Within HSE06 hybrid DFT, orthorhombic La2GaSi3 (space group Pmm2) (on the lattice of Sr2GaSi3) is found to have a calculated Eg of 0.00 eV. rhombohedral InGa2AlSb4 (space group R3m) was studied in M08-HX, where its calculated Eg equals 2.85 eV. Within HSE06 hybrid DFT, monoclinic InAuI2 (space group C2/m) (+1% uniaxial strain along [100], other dimensions held) is found to have a calculated Eg of 1.32 eV. Within AM05, awaruite (Ni3Fe) is found to have a calculated Eg of 0.00 eV. Within r2SCAN-L, monoclinic Ge2PtSe2S4 (space group Cm) is found to have a calculated Eg of 0.72 eV. Within DD-r2SCANH, rhombohedral NaSbSSe (space group R3m) is found to have a calculated Eg of 1.26 eV. orthorhombic SrLaAuSTe2 (space group Cmcm) (+1.6% biaxial strain in the (001) plane) was studied in DFT (PBEsol), where its calculated Eg equals 0.64 eV. Within TASK, tetragonal Sr2Zn2OSe2F2 (space group I4/mmm) (on the lattice of Ba2Zn2OSe2F2) is found to have a calculated Eg of 3.65 eV. Within HSE06+D3, trigonal Cd3Ga3Te2SeI3 (space group P31m) is found to have a calculated Eg of 1.74 eV. Within HSE12s, NiAgGaAl (space group F-43m) is found to have a calculated Eg of 0.00 eV. Within HSE06 hybrid DFT, KRuO3 (space group P21/m) (remark: doubtful) is found to have a calculated Eg of 0.98 eV. Within rSCAN, Li3TaSe4 (space group P-43m) is found to have a calculated Eg of 2.93 eV. Within HSE06 hybrid DFT, Co2Si (space group Fm-3m) (+2% biaxial strain in the (001) plane, other dimensions held) is found to have a calculated Eg of 0.00 eV. As measured, unstrained Co2Si (Pnma) has a band gap of 0 eV (metallic, no gap). orthorhombic W2B3 (space group Imm2) was studied in MS0, where its calculated Eg equals 0.00 eV. rhombohedral PbSc2GeO6 (space group R3) (on the lattice of PbSc2SnO6) was studied in HISS, where its calculated Eg equals 4.01 eV. Within HSE06 hybrid DFT, orthorhombic ZnAs (zinc monoarsenide) (space group Pbca) (at 4 GPa) is found to have a calculated Eg of 1.06 eV. In the lab, ZnAs (Pbca) at ambient pressure shows a band gap of 0.9 eV (diffuse reflectance). tetragonal Mg5STe4 (space group I-4) was studied in DD-PBE0, where its calculated Eg equals 3.59 eV. Within DFT (PBEsol), rhombohedral AgGaSe2 (AGSe) (space group R-3m) (on the lattice of AgInSe2) is found to have a calculated Eg of 0.00 eV. Measurements on unstrained AgGaSe2 (I-42d) find a band gap of 1.8 eV. Within DFT (PBEsol), monoclinic PbGe9 (space group Cm) is found to have a calculated Eg of 0.00 eV. trigonal InGaP2 (space group P3m1) (at 1 GPa) was studied in LDA (VWN), where its calculated Eg equals 0.51 eV. As measured, InGaP2 (phase not stated) has a band gap of 1.83 eV (p-type). orthorhombic P2S2Se (space group Immm) was studied in HSE06 hybrid DFT, where its calculated Eg equals 0.00 eV. Within HSE06 hybrid DFT, tetragonal Mg2ZrLi (space group P4/mmm) (on the lattice of Mg2ZrCu) is found to have a calculated Eg of 0.00 eV. Within DFT-LDA, 4H-ZnS (space group P63mc) (at 7.5 GPa) is found to have a calculated Eg of 2.53 eV. As measured, ZnS (4H, P63mc) at ambient pressure has a band gap of 3.85 eV. Within r2SCAN meta-GGA, hexagonal CdS (cadmium sulphide) (space group P6_3mc) (at 6 GPa) is found to have a calculated Eg of 1.74 eV. Experimentally, CdS (phase not stated) at ambient pressure has a band gap of 2.4 eV (bulk crystal). HfTiNS (space group P63mc) was studied in HSE06 hybrid DFT, where its calculated Eg equals 0.00 eV. 2H-SiC (space group P63mc) (+1.6% uniaxial strain along [1-100]) was studied in B1WC, where its calculated Eg equals 3.17 eV. As measured, unstrained SiC (2H, P63mc) has a band gap of 3.3 eV (298 K, indirect, approximate). Within r2SCAN meta-GGA, ScAgO2 (space group P63/mmc) (at 8 GPa) is found to have a calculated Eg of 2.60 eV. Measurements on ScAgO2 (R-3m) at ambient pressure find an optical gap of 3.8 eV (powder, diffuse reflectance). TeO2 (space group Fdd2) (+2% uniaxial strain along [010]) was studied in SOGGA (remark: doubtful: it relaxed to a cell whose proportions differ from the given one's by over 8%), where its calculated Eg equals 3.35 eV. When unstrained TeO2 (α, P41212) is measured, the optical gap is 3.75 eV. trigonal Cd3Zn3SeTe5 (space group P3m1) (at 2 GPa) was studied in GLLB-SC, where its calculated Eg equals 0.82 eV. Within DFT (PBEsol), HfNbN2 (space group P63/mmc) is found to have a calculated Eg of 0.00 eV. Within HSE06 hybrid DFT, tetragonal RbIF (space group I4/mmm) (on the lattice of CsIF) is found to have a calculated Eg of 2.73 eV. rhombohedral YSc2Ga2N5 (space group R-3m) was studied in GW (G₀W₀@r2SCAN), where its calculated Eg equals 1.79 eV.